Formula & Symmetry & measured & Functional & V/N [Å³/atom] \\
\hline
P2S3Se3Sn & R3 & - & HSE06+D3 & 23.1 \\
shortite C3Ca2Na2O9 & - & volume 12.12 Å³/atom (diffraction) & r²SCAN & 12.0 \\
LuPtP & P-6m2 & - & r²SCAN & 18.2 \\
Au2LaZn4 & P42/mnm & - & r²SCAN & 18.5 \\
TlBi16Sc15O48 & R3 & - & r²SCAN & 13.9 \\
F3Na4 & R-3m & - & r²SCAN & 15.0 \\
AgAlMg2S4 & I-42m & - & r²SCAN & 21.9 \\
hexagonal potassium hexafluorogermanate & P63mc & K2GeF6 (P-3m1): volume 14.13 Å³/atom (diffraction) & r²SCAN & 14.5 \\
O2Sc2Te & I4/mmm & - & r²SCAN & 16.2 \\
Cu2AuAsTe4 & I-42m & - & r²SCAN+rVV10 & 27.3 \\
BiCl6K3 & P42/m & - & r²SCAN+rVV10 & 28.9 \\
Rh4Sb3Sn & Pm & - & r²SCAN & 18.5 \\